DFT results

compound, space group, case, method, remark, B_0 [GPa], experimental value
Sc₂HfO₅, Cmc2₁, -, MACE-MPA-0 (machine-learned potential), -, 155, -
TiSi₄C₅, R3m, -, PET-OMat-S (machine-learned potential), -, 192, -
cinnabar-type mercury(II) telluride, -, -, revPBE, -, 23, HgTe (F-43m): bulk modulus 42.2 GPa (quoted from Landolt-Börnstein)
HfTaC2, P4/mmm, -, PET-MAD-S 1.6 (machine-learned potential), -, 241, -
cubic barium titanium oxide, Pm-3m, -, r²SCAN, -, 179, bulk modulus 200 GPa (cubic perovskite)
MgCu₃O₄, Pm, -, PET-OMat-S (machine-learned potential), -, 89, -
InGaAl₂Sb₄, P-4m2, -, GGA-PBE, -, 45, -
TiWAl₁₀, P312, -, MACE-MPA-0 (machine-learned potential), -, 129, -
CsKNb₂O₆, P4/mmm, -, MACE-MPA-0 (machine-learned potential), -, 158, -
Ga₄Al₄N₇P, Cm, -, MACE-MPA-0+D3(BJ) (machine-learned potential), -, 145, -
FeAu3, Pm-3m, -, WC, not the ground state, 173, -
Ca₂TiSnO₆, Pmm2, -, rigid-ion Morse (force field), doubtful, 167, -
Ru₄Ge₃Si, R3, -, SevenNet-0+D3(BJ) (machine-learned potential), -, 152, -
SnGe₂, P6/mmm, -, GGA-PBEsol, -, 67, -
Hf₂Sn₃O₁₀, Cmmm, -, GGA-PBE, -, 185, -
CrNbSe₂O₁₀, P4, -, CHGNet 0.3.0 (machine-learned potential), -, 33, -
B1 aluminium nitride, -, -, GGA-PBE, -, 247, "bulk modulus 295 GPa (powder, diamond anvil cell equation of state)"
BeZn3Hg3S7, R3m, -, PET-OMat-S (machine-learned potential), -, 60, -
InSi₂VO₈, I-4m2, -, PET-MAD-S 1.6 (machine-learned potential), -, 218, -
HgCd₂S₂Se, P3m1, -, DFT-LDA, -, 65, -
CuCo₆Ni₅, P3m1, -, PET-OMat-S (machine-learned potential), -, 171, -
V₂MnCoBi₂, R3m, -, r²SCAN, -, 146, -
W (wolfram), -, -, GGA-PBEsol, -, 327, bulk modulus 323.2 GPa (300 K)
Ta6AlSiC4, P-6m2, -, PET-OMAD-S (machine-learned potential), -, 222, -
cassiterite (tin(IV) oxide), -, -, GGA-PBEsol, -, 182, bulk modulus 205 GPa
delafossite AuAlO₂, R-3m, -, MACE-MPA-0 (machine-learned potential), -, 165, -
Hg₂Zn₂S₃Se, P3m1, -, Stillinger-Weber (force field), -, 78, -
BaSrPb₂O₆, Cmmm, -, GGA-PBE, -, 102, -
K₄I₃Cl, Pm-3m, -, GGA-PBE, -, 12, -
Ru₅Pt, P-6m2, -, GGA-PBE, -, 297, -
TaAl₃ (tantalum trialuminide), I4/mmm, keeping the VAl₃ lattice, MACE-MPA-0 (machine-learned potential), -, 209, -
Hf₃NbO₈, Cmmm, -, MACE-MPA-0 (machine-learned potential), -, 266, -